Computed values

1. IrMo3O8 [R-3], -2.4% (0001) biaxial strain, out-of-plane dimension fixed: hybrid DFT (HSE06) maximum site-projected spin moment 1.056 μB
2. Hf2PbBaO6 [P4/mmm], under biaxial strain of -1.6% in the (001) plane: DFT-PBE atomic volume 14.3 Å³/atom
3. HfRuSr2O6 [I4/m]: DFT-PBE mass density 6.960 g cm⁻³, avg. NN distance rNN 2.138 Å, lattice constant a 5.685 Å, length of lattice vector c 8.131 Å, avg. NN distance at the Hf site (6 neighbors) 2.065 Å
4. AlGaCr4C2 [P-6m2]: MACE-MPA-0 (machine-learned potential) E_f -0.20 eV/atom
5. InScYN3 [I4mm], under biaxial strain of -1% in the (100) plane: MACE-MPA-0 (machine-learned potential) atomic volume 13.0 Å³/atom
6. zincblende SiGe: GW (G0W0 from PBE) theoretical bandgap 1.05 eV; vs measured: Si0.5Ge0.5 (alloy, amorphous): optical gap 1.43 eV (film, hydrogenated a-Si,Ge:H, about 50 at.% Ge, magnetron sputtered, Tauc plot)
7. Ge7Si [P3m1], under biaxial strain of +0.5% in the (0001) plane: GFN1-xTB (tight binding) atomic volume 24.2 Å³/atom
8. ZnCd5Te6 [P3m1], +2.25% (11-20) biaxial strain, out-of-plane dimension fixed: DFT-PBEsol theoretical bandgap 0.50 eV
9. rocksalt zinc oxide [Fm-3m]: PBE+D3(BJ) atomic volume 9.9 Å³/atom; vs measured: ZnO (P63mc): volume 11.80 Å³/atom (diffraction)
10. CuAlO2 [R-3m]: SevenNet-l3i5 (machine-learned potential) atomic volume 9.8 Å³/atom; vs measured: volume 10.04 Å³/atom (diffraction)
11. Na2V9O19 [C2/m]: DFT (r2SCAN) maximum site-projected spin moment 1.330 μB
12. MnFe2 [P-3m1], +1.5% biaxial strain in the (10-10) plane, other dimensions held: DFT-PBEsol theoretical bandgap 0.00 eV